First-principles data

PET-OMat-S (machine-learned potential) run on CoCu2Al6 [P-3m1] finished: B_0 = 98 GPa
PBE run on La3Ti2N3O4 [Immm] finished: crystal density = 6.342 g/cm3, average distance from each atom to its closest neighbor = 2.157 Å, unit-cell parameter a = 3.889 Å, cell length b = 4.002 Å, lattice parameter c = 20.81 Å, average of the 6 shortest interatomic distances from the Ti site = 2.031 Å
PBEsol run on AuAgSr2Sb2 [P-6m2] (remark: doubtful) finished: density of states within about 0.2 eV of the Fermi energy = 0.049 states/eV per atom
PBEsol run on TiScLa2O6 [P4/mmm] finished: density of states within about 0.2 eV of the Fermi energy = 0.477 states/eV per atom, spin polarization ratio near the Fermi energy = 12.76 %, max. atomic spin moment m_s = 0.149 Bohr magnetons
SevenNet-l3i5 (machine-learned potential) run on SnTiBa2Se6 [P4/mmm] finished: lowest q = 0 optical phonon frequency ν_opt (minus sign if imaginary) = -134.6 1/cm
revPBE+D3(BJ) run on ordered GaTe0.5Se0.5 [P3m1], at 2 GPa finished: calculated minimum vertical band gap = 0.248 eV [lab value: GaTe0.5Se0.5 (alloy, monoclinic, C2/m): band gap = 1.8 eV (nanostructure, photoluminescence)]
LDA run on MgZnGe2O6 [R3], +2.4% uniaxial strain along [11-20], other dimensions held finished: calculated energy band gap = 2.7 eV
PBE run on PtMoS4 [Imma] (remark: doubtful: it includes the strain energy of another functional's geometry) finished: enthalpy of formation = -0.3 eV per atom